r²SCAN run on Pt5Zn3 in R-3m, No. 166 finished: volume = 14.7 Å³/atom
GGA-PBEsol run on Co3GeSi in Cmcm, No. 63, -0.8% isotropic strain within the (001) plane finished: volume = 11.6 Å³/atom
GGA-PBEsol run on VNbO4 in P-42_1m, No. 113 finished: volume = 10.8 Å³/atom
PET-OMat-S (machine-learned potential) run on La2Ir3InSi4 in P-4m2, No. 115, at 1.5 gigapascals finished: volume = 18.6 Å³/atom
r²SCAN run on TiMoNiGa5 in Pmm2, No. 25 finished: volume = 14.6 Å³/atom
r²SCAN run on MoWO6 in P4mm, No. 99, -0.8% [110] uniaxial strain finished: volume = 14.0 Å³/atom
r²SCAN run on PdAg2Sn4 in C2/m finished: volume = 22.4 Å³/atom
PET-OMAD-S (machine-learned potential) run on In3GaP3Sb in Cm, No. 8, +3% [010] uniaxial strain finished: volume = 26.3 Å³/atom
PET-OMat-S (machine-learned potential) run on CuSnPAs in I2_12_12_1, No. 24 finished: volume = 23.1 Å³/atom
r²SCAN run on KAgC2N2 in R-3m, No. 166 finished: volume = 23.1 Å³/atom; vs measured: KAgC2N2 (P-31c): volume = 23.02 Å³/atom (diffraction)
BEEF-vdW run on HfZrCoSi2 in I-4m2, No. 119 finished: volume = 16.7 Å³/atom
WC run on Fe6GaGe in P4/mmm, No. 123, +3% isotropic strain within the (001) plane finished: volume = 11.8 Å³/atom
PET-OMAD-S (machine-learned potential) run on Sc2TaCo in Imm2, No. 44 finished: volume = 17.6 Å³/atom
r²SCAN+D3(BJ) run on La2AsN in P4/mmm, No. 123 finished: volume = 24.4 Å³/atom
HSE run on Mg4Pt2PdCu in R-3m, No. 166 finished: volume = 15.6 Å³/atom
GGA-PBEsol run on InLuGe2O7 in C2/m, No. 12 finished: volume = 13.2 Å³/atom
PET-MAD-S 1.6 (machine-learned potential) run on Ba3Y4O9 in R3, No. 146, -2.4% isotropic strain within the (0001) plane finished: volume = 16.5 Å³/atom
GGA-PBEsol run on SrCoF4 in Cmcm, No. 63 finished: volume = 13.9 Å³/atom
GGA-PBEsol run on Pb5Sn2Se7 in Immm, Immm order with 29% unlike pairs finished: volume = 27.8 Å³/atom
PET-OMat-S (machine-learned potential) run on In7PAs4Sb2 in R3m, +1.5% biaxial strain in the (10-10) plane finished: volume = 31.7 Å³/atom
MACE-MPA-0 (machine-learned potential) run on Ti4RuZn in P4/mmm, No. 123 finished: volume = 15.9 Å³/atom
GGA-PBEsol run on TiTaO4 in P2/c, No. 13 finished: volume = 11.0 Å³/atom
GGA-PBEsol run on Ba2PtO2F2 in I4/mmm, No. 139 finished: volume = 17.1 Å³/atom
r²SCAN+D3(BJ) run on C3H6N6O5 in P2_1/c, No. 14 finished: volume = 9.4 Å³/atom; vs measured: volume = 9.64 Å³/atom (173 K, diffraction)